{"compound": "Cs2 F6 Si1", "space_group": "Fm-3m", "method": "hybrid DFT (HSE06)", "theoretical band gap [eV]": 9.3}
{"compound": "C1 Fe2 Ga2 Y2", "space_group": "C2/m", "method": "DFT (r2SCAN)", "theoretical band gap [eV]": 0.0}
{"compound": "Gd3AuAl5", "space_group": "P-62m", "method": "DFT (r2SCAN)", "theoretical band gap [eV]": 0.0}
{"compound": "K3 P7 S19", "space_group": "P21", "method": "DD-r2SCANH", "theoretical band gap [eV]": 3.5}
{"compound": "La2Ti4O11", "space_group": "C2/m", "method": "hybrid DFT (HSE06)", "theoretical band gap [eV]": 3.8}
{"compound": "Ca2 Cl6 Sr1", "space_group": "Immm", "method": "hybrid DFT (HSE06)", "theoretical band gap [eV]": 6.4}
{"compound": "Hf1 Li2 N2", "space_group": "P-3m1", "method": "hybrid DFT (HSE06)", "theoretical band gap [eV]": 2.9}
{"compound": "Lu1 N3 Ta1", "space_group": "Pbam", "method": "hybrid DFT (HSE06)", "theoretical band gap [eV]": 2.0}
{"compound": "Al1 Ba1 F6 Li1", "space_group": "F-43m", "method": "DD-r2SCANH with spin-orbit coupling", "theoretical band gap [eV]": 14.0}
{"compound": "KOH", "space_group": "R3m", "method": "hybrid DFT (HSE06)", "theoretical band gap [eV]": 5.4}
{"compound": "KNiBr3", "space_group": "Pnma", "method": "r2SCAN+rVV10", "theoretical band gap [eV]": 1.6}
{"compound": "Cl8 N1 W2", "space_group": "P-1", "method": "r2SCAN+U+rVV10", "theoretical band gap [eV]": 1.1}
{"compound": "In3GaP4", "space_group": "I-42m", "method": "hybrid DFT (HSE06)", "theoretical band gap [eV]": 1.6, "experiment": "In0.75Ga0.25P (P63mc): band gap = 1.6 eV (nanostructure, 10 K, photoluminescence assigned to band-to-band emission)"}
{"compound": "Au2 Cs1 Ta1 Te4", "space_group": "P2", "method": "hybrid DFT (HSE06)", "theoretical band gap [eV]": 1.2}
{"compound": "Ba2CaMoO6", "space_group": "Fm-3m", "method": "hybrid DFT (HSE06)", "theoretical band gap [eV]": 3.5}
{"compound": "Cs3 Po1 S1 Tl1", "space_group": "Pmn21", "method": "hybrid DFT (HSE06)", "theoretical band gap [eV]": 2.1}
{"compound": "La1 O6 Ta1 Ti1", "space_group": "C2", "method": "hybrid DFT (HSE06)", "theoretical band gap [eV]": 5.3}
{"compound": "Sb1 Se6 Y3", "space_group": "P21/m", "method": "hybrid DFT (HSE06)", "theoretical band gap [eV]": 1.9}
{"compound": "As2 Cs2 Pt1", "space_group": "Cmcm", "system": "start: r²SCAN", "method": "GW (G0W0 from r2SCAN)", "theoretical band gap [eV]": 2.1}
{"compound": "Mo2 Nb2 O11", "space_group": "C2", "method": "hybrid DFT (HSE06)", "theoretical band gap [eV]": 3.6}
{"compound": "Al1 Ge2 Y2", "space_group": "Immm", "method": "DFT (r2SCAN)", "theoretical band gap [eV]": 0.0}
{"compound": "W3As2O12", "space_group": "P31m", "method": "DFT (PBE)", "theoretical band gap [eV]": 1.8}
{"compound": "paraelectric RbH2PO4", "space_group": "I-42d", "method": "DFT (r2SCAN)", "theoretical band gap [eV]": 6.2}
{"compound": "Ba2 S4 Si1", "space_group": "P21/m", "method": "r2SCANh", "theoretical band gap [eV]": 4.2}